Calculated properties

| compound | space group | case | method | remark | result | lab value |
|---|---|---|---|---|---|---|
| trigonal MoTaS<sub>2</sub>Se<sub>2</sub> | P3m1, No. 156 | - | PBE+D3(BJ) | - | formation energy -0.90 eV per atom | - |
| trigonal Hg<sub>3</sub>SeTe<sub>2</sub> | P3m1, No. 156 | - | DFT (PBEsol) | - | formation energy -0.14 eV per atom | - |
| rhombohedral Mn<sub>3</sub>Fe<sub>3</sub>GaSi | R3m, No. 160 | +1.5% strain along [0001], no Poisson relaxation | DFT (PBE) | doubtful | average DOS within approximately ±0.2 eV of the Fermi level 0.568 states/eV per atom; spin polarization ratio near the Fermi energy 70.16 %; maximum local spin moment 2.508 Bohr magnetons; strain-induced change in total energy 2.704 meV atom⁻¹; uniaxial stress σ (positive in tension) 5.095 GPa | - |
| cubic K<sub>2</sub>TaNbO<sub>6</sub> | Fm-3m, No. 225 | - | HSE06@PBE | - | calculated bandgap energy 3.66 eV | KTa0.5Nb0.5O3 (alloy): band gap 3.6 eV |
| face-centered cubic ruthenium metal | - | - | DFT-LDA | - | second-order elastic constant C<sub>44</sub> 284.5 GPa; isotropic Poisson ratio (VRH) 0.248; longitudinal sound velocity v<sub>l</sub> (polycrystalline) 7.102 km/s; polycrystalline transverse sound velocity 4.110 km/s; θ<sub>D</sub> from the mean sound velocity 576.5 K | Ru (P63/mmc): Debye temperature 600 K (0 K); Ru (hcp, P63/mmc): Poisson's ratio 0.25 (298 K, annealed), longitudinal speed of sound 6534 m/s, transverse speed of sound 3740 m/s |
| MgZnO2 | R3m | -1% biaxial strain in the (10-10) plane | DFT (PBE) | - | calculated bandgap energy 1.62 eV | Mg0.5Zn0.5O (alloy): band gap 4.5 eV (film, metastable solid solution) |
| magnesia | - | - | DFT (PBEsol) | - | K<sub>0</sub> 161 GPa | bulk modulus 162.2 GPa (periclase, adiabatic, ultrasonic) |
| Lu3NTe3 | P-62m | - | HSE06 hybrid DFT | - | calculated bandgap energy 0.67 eV | - |
| double perovskite La2CrFeO6 | R-3 | - | WC | not the ground state | calculated bandgap energy 0.00 eV | - |
| trigonal Pb<sub>4</sub>SSe<sub>2</sub>Te | P3m1, No. 156 | - | DFT (PBEsol) | - | second-order elastic constant C<sub>11</sub> 46.48 GPa; second-order elastic constant C<sub>12</sub> 49.77 GPa; second-order elastic constant C<sub>13</sub> 16.10 GPa; second-order elastic constant C<sub>33</sub> 51.96 GPa; second-order elastic constant C<sub>44</sub> 9.42 GPa | - |
| CuPt-ordered InP<sub>0.5</sub>As<sub>0.5</sub> | - | (0001) in-plane biaxial strain of -2% | GFN1-xTB (tight binding) | - | strain-induced change in total energy 6.903 meV atom⁻¹; direction-averaged in-plane stress σ<sub>ip</sub> (positive for tension) -2.042 GPa | - |
| Au4InAg | R3 | +2% biaxial strain in the (0001) plane, other dimensions held | DFT (PBEsol) | - | calculated bandgap energy 0.00 eV | - |
| tetragonal MnFeNi<sub>6</sub> | P4/mmm, No. 123 | - | DFT-LDA | - | average DOS within approximately ±0.2 eV of the Fermi level 0.856 states/eV per atom; spin polarization ratio near the Fermi energy -21.06 %; maximum local spin moment 2.988 Bohr magnetons | - |
| orthorhombic Sr<sub>2</sub>TiSnO<sub>6</sub> | Pmm2, No. 25 | - | GW (G0W0 from PBE) | - | calculated bandgap energy 3.87 eV | - |
| cubic K<sub>4</sub>Cu<sub>3</sub>NiF<sub>12</sub> | Im-3m, No. 229 | - | PBE+U | - | volume 13.6 Å3/atom | - |
| monoclinic ordered In<sub>0.5</sub>Ga<sub>0.5</sub>Se | Pm, No. 6 | - | PBE+D3(BJ) | - | a-axis length 6.764 Å; b-axis length 3.886 Å; lattice constant c 8.443 Å; crystallographic density D<sub>x</sub> 5.315 g/cm³; average distance from each atom to its closest neighbor 2.509 Å; conventional unit cell angle β 105.3 degrees | - |
| monoclinic BiInSb<sub>2</sub>Te<sub>6</sub> | Cm, No. 8 | +2% strain along [010], no Poisson relaxation | PBE+D3(BJ) | - | strain-induced change in total energy 2.732 meV atom⁻¹; uniaxial stress σ (positive in tension) 1.372 GPa | - |
| orthorhombic CoFe | Amm2, No. 38 | -1.5% uniaxial strain parallel to [001] | DFT (PBE) | - | a-axis length 2.856 Å; b-axis length 4.016 Å; lattice constant c 11.87 Å; crystallographic density D<sub>x</sub> 8.403 g/cm³; average distance from each atom to its closest neighbor 2.420 Å; d<sub>min</sub>(Fe–first shell) 2.413 Å | unstrained CoFe (phase not stated): density 8.3 g/cm³ (Permendur, nominal 50% Co) |
| B20 CoSi | P213 | +0.5% biaxial strain in the (111) plane | GFN1-xTB (tight binding) | without LO-TO splitting | highest-frequency Γ mode without LO–TO splitting 410 1/cm | unstrained CoSi (P213): highest zone-centre phonon 420 cm⁻¹ (single crystal, infrared reflectivity) |
| orthorhombic GeSi<sub>5</sub> | Pmma, No. 51 | - | HSE06@PBE | - | calculated lowest direct band-gap energy E<sub>dir</sub> 1.271 eV | - |
| NbMoS4 | R3m | - | PBE+D3(BJ) | - | average DOS within approximately ±0.2 eV of the Fermi level 0.415 states/eV per atom | - |
| HfZr2NbO8 | P-4m2 | -3% biaxial strain in the (110) plane | DFT (PBEsol) | - | strain-induced change in total energy 29.02 meV atom⁻¹; direction-averaged in-plane stress σ<sub>ip</sub> (positive for tension) -15.02 GPa | - |
| monoclinic Hf<sub>2</sub>Zr<sub>5</sub>CN<sub>6</sub> | Cm, No. 8 | - | DFT (PBEsol) | - | a-axis length 14.05 Å; b-axis length 3.218 Å; lattice constant c 7.891 Å; crystallographic density D<sub>x</sub> 9.129 g/cm³; average distance from each atom to its closest neighbor 2.249 Å; conventional unit cell angle β 112.0 degrees | - |
| β-tin Si | I41/amd | - | SCC-DFTB (tight binding) | - | average DOS within approximately ±0.2 eV of the Fermi level 0.403 states/eV per atom; mean Fermi velocity ⟨v<sub>F</sub>⟩ 10.90 10⁵ m/s; G<sub>Hill</sub> 82.83 GPa; VRH-averaged elastic modulus E 209.2 GPa; total energy with respect to the Cmcm structure 278.9 meV atom⁻¹; isotropic Poisson ratio (VRH) 0.263 | Si (Fd-3m): shear modulus 66.6 GPa (isotropic aggregate from single-crystal elastic data), Young's modulus 160 GPa (300 K, nominal value); Si (diamond, Fd-3m): Poisson's ratio 0.22 (single crystal) |